r2SCAN+rVV10 gives Ag3RuCl8 (space group C222, no. 21) a plasma frequency of 1.66 eV, an rms Fermi velocity ⟨v_F²⟩^(1/2) of 2.44 ×10⁵ m/s, a product of resistivity and mean free path of 50.2 ×10⁻¹⁶ Ω m², a minimum plasma frequency of 0.40 eV, a maximum Drude plasma frequency of 2.32 eV and a product of bulk resistivity and mean free path (ρ0λ) along the optimal axis of 25.7 ×10⁻¹⁶ Ω m².

r2SCAN meta-GGA gives Sr2AgO2F2 (space group I4/mmm, no. 139) a plasma frequency of 3.40 eV, an rms Fermi velocity ⟨v_F²⟩^(1/2) of 9.40 ×10⁵ m/s, a product of resistivity and mean free path of 39.9 ×10⁻¹⁶ Ω m², a minimum plasma frequency of 0.00 eV, a maximum Drude plasma frequency of 4.16 eV and a product of bulk resistivity and mean free path (ρ0λ) along the optimal axis of 26.6 ×10⁻¹⁶ Ω m².

r2SCAN meta-GGA predicts that RuPt4 (space group I4/m, no. 87) has a plasma frequency of 5.32 eV, an rms Fermi velocity ⟨v_F²⟩^(1/2) of 3.63 ×10⁵ m/s, a product of resistivity and mean free path of 7.18 ×10⁻¹⁶ Ω m², a minimum plasma frequency of 5.23 eV, a maximum Drude plasma frequency of 5.48 eV and a product of bulk resistivity and mean free path (ρ0λ) along the optimal axis of 6.68 ×10⁻¹⁶ Ω m².

When ZrN (Fm-3m) is measured, the plasma energy is 7.35 eV (film, 295 K, Drude-Lorentz fit to published optical spectra). r2SCAN meta-GGA gives B1 zirconium mononitride a plasma frequency of 8.93 eV, an rms Fermi velocity ⟨v_F²⟩^(1/2) of 10.6 ×10⁵ m/s and a product of resistivity and mean free path of 6.67 ×10⁻¹⁶ Ω m².

r2SCAN meta-GGA gives Hf2ZrPt (space group P4/mmm, no. 123) a plasma frequency of 4.15 eV, an rms Fermi velocity ⟨v_F²⟩^(1/2) of 4.04 ×10⁵ m/s, a product of resistivity and mean free path of 12.4 ×10⁻¹⁶ Ω m², a minimum plasma frequency of 3.57 eV, a maximum Drude plasma frequency of 4.42 eV and a product of bulk resistivity and mean free path (ρ0λ) along the optimal axis of 11.0 ×10⁻¹⁶ Ω m².

r2SCAN meta-GGA gives Rh4Cu2B3 (space group Amm2, no. 38) a plasma frequency of 4.95 eV, an rms Fermi velocity ⟨v_F²⟩^(1/2) of 6.13 ×10⁵ m/s, a product of resistivity and mean free path of 12.7 ×10⁻¹⁶ Ω m², a minimum plasma frequency of 3.31 eV, a maximum Drude plasma frequency of 5.72 eV and a product of bulk resistivity and mean free path (ρ0λ) along the optimal axis of 9.36 ×10⁻¹⁶ Ω m².

r2SCAN meta-GGA predicts that BaRhIrGe2 (space group I-4m2, no. 119) has a plasma frequency of 3.04 eV, an rms Fermi velocity ⟨v_F²⟩^(1/2) of 5.98 ×10⁵ m/s, a product of resistivity and mean free path of 32.9 ×10⁻¹⁶ Ω m², a minimum plasma frequency of 2.59 eV, a maximum Drude plasma frequency of 3.79 eV and a product of bulk resistivity and mean free path (ρ0λ) along the optimal axis of 24.2 ×10⁻¹⁶ Ω m².

r2SCAN meta-GGA gives La3Rh2In4 (space group P-6, no. 174) a plasma frequency of 2.72 eV, an rms Fermi velocity ⟨v_F²⟩^(1/2) of 3.61 ×10⁵ m/s, a product of resistivity and mean free path of 25.7 ×10⁻¹⁶ Ω m², a minimum plasma frequency of 2.04 eV, a maximum Drude plasma frequency of 3.73 eV and a product of bulk resistivity and mean free path (ρ0λ) along the optimal axis of 14.0 ×10⁻¹⁶ Ω m².

r2SCAN meta-GGA gives NbMn2Pd9 (space group P4/mmm, no. 123) a plasma frequency of 3.56 eV, an rms Fermi velocity ⟨v_F²⟩^(1/2) of 3.65 ×10⁵ m/s, a product of resistivity and mean free path of 16.3 ×10⁻¹⁶ Ω m², a minimum plasma frequency of 2.04 eV, a maximum Drude plasma frequency of 4.11 eV and a product of bulk resistivity and mean free path (ρ0λ) along the optimal axis of 13.0 ×10⁻¹⁶ Ω m².

r2SCAN meta-GGA gives HfTiInC (space group P-6m2, no. 187) a plasma frequency of 3.83 eV, an rms Fermi velocity ⟨v_F²⟩^(1/2) of 5.99 ×10⁵ m/s, a product of resistivity and mean free path of 20.6 ×10⁻¹⁶ Ω m², a minimum plasma frequency of 1.78 eV, a maximum Drude plasma frequency of 4.52 eV and a product of bulk resistivity and mean free path (ρ0λ) along the optimal axis of 15.0 ×10⁻¹⁶ Ω m².

r2SCAN meta-GGA predicts that ScNiRh4Ga2 (space group P4/mmm, no. 123) has a plasma frequency of 1.23 eV, an rms Fermi velocity ⟨v_F²⟩^(1/2) of 1.98 ×10⁵ m/s, a product of resistivity and mean free path of 73.7 ×10⁻¹⁶ Ω m², a minimum plasma frequency of 1.14 eV, a maximum Drude plasma frequency of 1.39 eV and a product of bulk resistivity and mean free path (ρ0λ) along the optimal axis of 58.8 ×10⁻¹⁶ Ω m².

r2SCAN meta-GGA predicts that Fe3RhO (space group Pm-3m, no. 221) has a plasma frequency of 3.46 eV, an rms Fermi velocity ⟨v_F²⟩^(1/2) of 2.50 ×10⁵ m/s, a product of resistivity and mean free path of 11.8 ×10⁻¹⁶ Ω m² and a transport spin polarisation of -23 %.